Task: estimate the PBE result for the orthorhombic AlAs₃GaIn (010) surface [Imm2] (8.2 Å film).
Answer: ionization potential 4.88 eV

Task: estimate the LAK result for the (100) surface of Ag2Se [Cmcm] (9.0 Å film).
Answer: calculated VBM–CBM gap 1.19 eV
In experiments on bulk Ag2Se (P212121), the band gap is 0.2 eV (polycrystal).

Q: What does optB88-vdW give for a neutral Sn-on-Si antisite (site 4 of 5) in SnSi5Ge6 [Cm] (36-atom cell, from the pure elements) (remark: doubtful: it includes the strain energy of another functional's geometry)?
A: The formation energy E_f is 0.28 eV.

Task: estimate the PBEsol result for a (0001) film of SiO2 (about 7 Å thick).
Answer: electron affinity χ 4.99 eV